Computed values

Compound; Space group; Case; lab value; Theory; Remark; Result
monoclinic O₂Zr; -; -; volume = 11.72 Å³/atom (diffraction); DFT-PBEsol; -; volume 11.6 Å³ per atom
ordered Sn₁.₅Ge₀.₅C; P3m1; -; -; PET-OMAD-S (machine-learned potential); -; elastic constant C44 38.24 GPa
Hf₃S₃Se₅Zr; P3m1; +3.6% biaxial strain in the (0001) plane; -; PBE+D3(BJ); -; calculated band gap 0.50 eV
AlGa₂N₃; P3m1; -; AlGa2N3 (alloy, P63mc): band gap = 4.09 eV (film, photoluminescence peak); HSE06@PBE; -; calculated smallest direct gap 3.441 eV
beta-NTa₂; -; -; -; DFT-PBE; -; volume 13.5 Å³ per atom
PtSiV; F4̄3m; -; -; DFT-PBE; -; "density of states within about 0.2 eV of the Fermi level 0.818 states/eV per atom; mean Fermi velocity 1.597 10⁵ m/s; spin polarisation near the Fermi level 99.05 %; largest spin moment on one atom 1.007 μB"
zinc-blende CTa; -; -; -; DFT-r2SCAN; -; "density of states within about 0.2 eV of the Fermi level 0.320 states/eV per atom; mean Fermi velocity 7.605 10⁵ m/s"
Mg2Cl3Br; P3m1; -; -; PET-MAD-S 1.6+D3(BJ) (machine-learned potential); -; "shear modulus (Hill average) 16.00 GPa; Young's modulus (Hill average) 39.49 GPa; elastic constant C11 76.30 GPa; elastic constant C12 18.33 GPa; elastic constant C13 6.99 GPa; elastic constant C33 30.68 GPa"
V3Se4; C2/m; -; -; DFT-r2SCAN; -; "density of states within about 0.2 eV of the Fermi level 0.351 states/eV per atom; spin polarisation near the Fermi level 38.32 %; largest spin moment on one atom 1.986 μB"
LiNbO3-type MgO₃Si; -; +3% uniaxial strain along [0001], other dimensions held; unstrained MgO3Si (phase not stated): static permittivity = 6 (ceramic, at 1 MHz); DFT-PBE; -; static dielectric constant 15.1
GeLi₆Ni₆SnZn₂; Fmm2; -; -; PET-OMat-S (machine-learned potential); -; volume 12.5 Å³ per atom
V2S3Se; -; sheet, on the lattice of Sn2S3Se; -; DFT-PBEsol; -; "mean distance to the nearest neighbour 2.290 Å; height between the outermost atoms 2.637 Å; mean distance from the V site to its 6 nearest neighbours 2.494 Å"
MgSO4; Cmcm; -2.25% uniaxial strain along [010], other dimensions held; -; SCAN; -; hole mass (harmonic mean over directions) 2.029 m_e
ordered Zr₀.₅Ti₀.₅N; P2/m; -; -; MACE-MPA-0 (machine-learned potential); -; volume 11.0 Å³ per atom
FeRe₅Sn₂; Amm2; at 15 GPa; -; MACE-MPA-0 (machine-learned potential); -; volume 14.7 Å³ per atom
Mo₂S₂SeTe; P3m1; -2% biaxial strain in the (0001) plane; -; DFT-HSE06; -; calculated smallest direct gap 1.718 eV
Hf₂O₆PbSr; P4/mmm; -; -; SevenNet-0 (machine-learned potential); without LO-TO splitting; highest zone-center phonon frequency 760 cm⁻¹
CsCu₃S₂; P3̄m1; -; -; DFT-PBE; -; volume 28.6 Å³ per atom
AlGa₂In₃Sb₆; P3m1; -; -; DFT (LDA); doubtful: it includes the strain energy of another functional's geometry; formation energy -0.07 eV per atom
VMoO5; P4/n; -; ordered moment = 0.41 μB (for V, 2 K, neutron powder diffraction); DFT-r2SCAN; -; largest spin moment on one atom 0.980 μB
BrPSc₂; P4/mmm; -; -; DFT-PBEsol; -; "lattice constant a 4.698 Å; lattice constant c 3.268 Å; density 4.623 g/cm³; mean distance to the nearest neighbour 2.861 Å"
MoO₉Te₂; Cmmm; -; -; CHGNet 0.3.0 (machine-learned potential); -; volume 15.2 Å³ per atom
MgY2Ge2; P4/mbm; -; -; WC; -; calculated band gap 0.00 eV
TlZr₃; Pm3̄n; -; -; SevenNet-0 (machine-learned potential); -; lowest optical phonon at the zone centre (negative if imaginary) 31.36 cm⁻¹
O₆Sn₅Zn; P4mm; -; -; HSE06@PBE; -; calculated band gap 0.99 eV
Cu₂GaO₄Sc; P3̄m1; -; -; DFT-HSE06; -; calculated smallest direct gap 3.403 eV
C₂Ge₃Si₃Zr₂; R3m; -; -; DFT (LDA); -; density of states within about 0.2 eV of the Fermi level 0.616 states/eV per atom
ordered CdSe₀.₅Te₀.₅; P4/nmm; started as Pmn21; -; r2SCAN+rVV10; -; formation energy -0.50 eV per atom
GeO₈SiSn₂; C2; -1.5% biaxial strain in the (001) plane, other dimensions held; -; DFT-PBEsol; -; calculated smallest direct gap 2.610 eV
CNb₂; P3̄m1; +2.25% shear strain between [11-20] and [0001]; unstrained NbC0.5 (alloy, orthorhombic): band gap = 0 eV (a metal, no gap); revTPSS; -; calculated band gap 0.00 eV
Al₄CoCu₂Ir; Cmm2; +2.25% uniaxial strain along [010], other dimensions held; -; DFT-PBE; -; "mean distance to the nearest neighbour 2.545 Å; shortest distance from Co to its first shell of neighbours 2.556 Å; longest distance from Co to its first shell of neighbours 3.114 Å"
Au₇LiO₄; C2/m; -; -; DFT-PBEsol; -; lowest optical phonon at the zone centre (negative if imaginary) -110.9 cm⁻¹